Simulation summary

We ran PBEsol on monoclinic LuBiO4 (P2/c, No. 13) and found that its computed smallest direct gap is 0.449 eV.
We ran HSE06 on rhombohedral Al6BAs7 (R3m, No. 160) (+0.75% biaxial strain in the (0001) plane) and found that its computed smallest direct gap is 1.070 eV, its energy relative to the unstrained cell is 1.449 meV/atom and its mean in-plane stress, positive in tension is 1.280 GPa.
We ran HSE06 on trigonal ordered Pb2MgSe2.5Te0.5 (P-3m1, No. 164) (+2.4% biaxial strain in the (11-20) plane, other dimensions held) and found that its computed smallest direct gap is 1.046 eV, its hole mass (harmonic mean over directions) is 0.189 m_e, its energy relative to the unstrained cell is 11.30 meV/atom and its mean in-plane stress, positive in tension is 2.581 GPa.
We ran PBEsol+D3 on trigonal Zn3STe2 (P3m1, No. 156) (+1% uniaxial strain along [1-100]) and found that its computed smallest direct gap is 0.382 eV.
We ran r2SCAN0 on BaCaAg2As2 (P-3m1) (+0.75% uniaxial strain along [11-20]) and found that its computed smallest direct gap is 1.386 eV.
When RbNa2Ag3P2 (R-3m) is calculated with HSE06, the computed smallest direct gap is 1.369 eV and the hole mass (harmonic mean over directions) is 0.358 m_e.
When rhombohedral LaYScAlO6 (R3, No. 146) (-0.8% biaxial strain in the (0001) plane) is calculated with HSE06, the computed smallest direct gap is 6.461 eV.
When monoclinic Cd2Zn4S2TeSe3 (Cm, No. 8) (-1% uniaxial strain along [001]) is calculated with HSE06, the computed smallest direct gap is 1.811 eV, the energy relative to the unstrained cell is 0.597 meV/atom and the uniaxial stress, positive in tension is -0.674 GPa.
We ran HSE06+D3(BJ) on orthorhombic C4H3IN2 (Pnma, No. 62) (remark: doubtful: the cells may differ in a second way, such as a distortion that only some of them made, so their differences needn't come from the stated change) and found that its computed smallest direct gap is 4.003 eV.
When a 2D sheet of GeSb2Te4 (-1% uniaxial strain along a shortest lattice vector) is calculated with LDA, the computed smallest direct gap is 0.506 eV.
We ran GW (G0W0@r2SCAN) on C12H24N2S2 (P-1) and found that its computed smallest direct gap is 4.673 eV.
When trigonal SrMg5P4 (P-3m1, No. 164) is calculated with HSE06, the computed smallest direct gap is 2.657 eV.
When triclinic C18H14O2S2 (P-1, No. 2) is calculated with rVV10, the computed smallest direct gap is 1.045 eV.
When ScV0.5P0.5O4 (alloy, I41/amd) at ambient pressure is measured, the band gap is 3.46 eV (295 K, diffuse reflectance). When tetragonal Sc2VPO8 (I-4m2, No. 119) (at 3 GPa) is calculated with HSE06, the computed smallest direct gap is 4.556 eV and the hole mass (harmonic mean over directions) is 5.303 m_e.
We ran GLLB-SC on tetragonal ordered Mg0.5Cd0.5TlF3 (P4/mmm, No. 123) (at 3 GPa) and found that its computed smallest direct gap is 6.391 eV.
When monoclinic Sr2MgI6 (C2/m, No. 12) is calculated with DSH, the computed smallest direct gap is 5.270 eV.
We ran HSE06+D3 on tetragonal CHN (at 1 GPa) and found that its computed smallest direct gap is 8.466 eV.
When cubic CsNa2As (Fm-3m, No. 225) is calculated with GW (G0W0@PBE), the computed smallest direct gap is 1.203 eV.
When Rb2KNb3O9 (P3m1) (at 12 GPa) is calculated with HSE06, the computed smallest direct gap is 3.709 eV and the median energy of the optical transitions is 9.214 eV.
We ran DD-RSH-CAM on orthorhombic HfGeO4 (Cmmm, No. 65) and found that its computed smallest direct gap is 4.648 eV.
When C8H26Al2N4 (P-1) is calculated with HSE06+D3(BJ), the computed smallest direct gap is 5.120 eV and the hole mass (harmonic mean over directions) is 2.818 m_e.
We ran HSE06 on trigonal SrHfTeO6 (P312, No. 149) and found that its computed smallest direct gap is 4.840 eV and its hole mass (harmonic mean over directions) is 5.099 m_e.
In the lab, unstrained YTaO4 (C2/c) shows a band gap of 5.0 eV (transmittance). When M'-YTaO4 (+3.6% shear strain between [010] and [001]) is calculated with PBEsol, the computed smallest direct gap is 4.380 eV.
When trigonal ordered In0.875Ga0.125Se0.5S0.5 (P3m1, No. 156) (+1.5% uniaxial strain along [0001], other dimensions held) is calculated with vdW-DF, the computed smallest direct gap is 0.841 eV.
When triclinic CuAg3Hg2Si2S8 (P1, No. 1) is calculated with HSE06, the computed smallest direct gap is 1.681 eV.
We ran SCAN0 on tetragonal ordered MgS0.25Se0.5Te0.25 (I-42m, No. 121) and found that its computed smallest direct gap is 4.395 eV.
Experiment gives AgAlSe2 (chalcopyrite, I-42d) a band gap of 2.55 eV. We ran r2SCANh on orthorhombic AgAlSe2 (Ibam, No. 72) and found that its computed smallest direct gap is 2.886 eV.
When monoclinic GaBr2 (Cm, No. 8) (on the lattice of GaI2) is calculated with DSH, the computed smallest direct gap is 5.879 eV.
When orthorhombic MnGeO2 (Cmc21, No. 36) is calculated with r2SCAN+rVV10, the computed smallest direct gap is 1.692 eV.
When monoclinic AlAu3O6 (C2/m, No. 12) (-1% uniaxial strain along [010]) is calculated with HSE06, the computed smallest direct gap is 2.742 eV, the energy relative to the unstrained cell is 1.014 meV/atom and the uniaxial stress, positive in tension is -2.545 GPa.
We ran PBEsol on tetragonal SnZrGe2O8 (P-42m, No. 111) and found that its computed smallest direct gap is 1.196 eV.
When tetragonal ordered MgS0.8Te0.2 (I-4, No. 82) is calculated with HSE06, the computed smallest direct gap is 3.886 eV.